{"compound": "monoclinic Cs1 F5 Mo6 O16", "space_group": "C2", "method": "HSE06+D3", "volume per atom [A^3/atom]": 15.3}
{"compound": "cubic strontium rhodium hydride (Sr2RhH6)", "space_group": "Fm-3m", "method": "r2SCAN", "volume per atom [A^3/atom]": 12.2}
{"compound": "Rh3AgSn2", "space_group": "P-3m1", "method": "r2SCAN", "volume per atom [A^3/atom]": 16.3}
{"compound": "InTaN2", "space_group": "P63/mmc", "method": "r2SCAN", "volume per atom [A^3/atom]": 11.5}
{"compound": "LaCu15Zn8BeGe7S32", "space_group": "P1", "method": "B3LYP", "volume per atom [A^3/atom]": 20.1}
{"compound": "orthorhombic palladium platinum arsenide (Pd2PtAs6)", "space_group": "Pbca", "system": "spin-unpolarized", "method": "r²SCAN+rVV10", "volume per atom [A^3/atom]": 18.0}
{"compound": "monoclinic potassium metatitanate (K2TiO3)", "space_group": "Cc", "method": "r2SCAN", "volume per atom [A^3/atom]": 17.9}
{"compound": "trigonal Ni6 Rh3 Sb7 Te5", "space_group": "P31m", "method": "r2SCAN", "volume per atom [A^3/atom]": 21.1}
{"compound": "trigonal H1 I1 Na2", "space_group": "P3121", "system": "spin-unpolarized", "method": "r²SCAN+rVV10", "volume per atom [A^3/atom]": 25.7}
{"compound": "rhombohedral barium ytterbium oxide (BaYbO2)", "space_group": "R-3m", "method": "LDA", "volume per atom [A^3/atom]": 15.7}
{"compound": "Co4Ir5", "space_group": "Immm", "method": "r2SCAN", "volume per atom [A^3/atom]": 12.9}
{"compound": "Ag15MgSiP15N32", "space_group": "P1", "method": "r²SCANh", "volume per atom [A^3/atom]": 10.9}
{"compound": "cubic LiIrGa2 intermetallic", "space_group": "Fm-3m", "method": "LDA", "volume per atom [A^3/atom]": 13.2, "measured": "volume = 13.53 Å³/atom (diffraction)"}
{"compound": "rhombohedral Na2 Pb2 Se2 Te1", "space_group": "R-3m", "method": "r2SCAN", "volume per atom [A^3/atom]": 29.5}
{"compound": "orthorhombic Ag1 Ba15 Cu8 O48 W8", "space_group": "Pmm2", "method": "r²SCAN+U", "volume per atom [A^3/atom]": 13.5}
{"compound": "2H-tantalum(IV) sulfide", "method": "r²SCAN+rVV10", "volume per atom [A^3/atom]": 19.5, "measured": "volume = 19.18 Å³/atom (diffraction)"}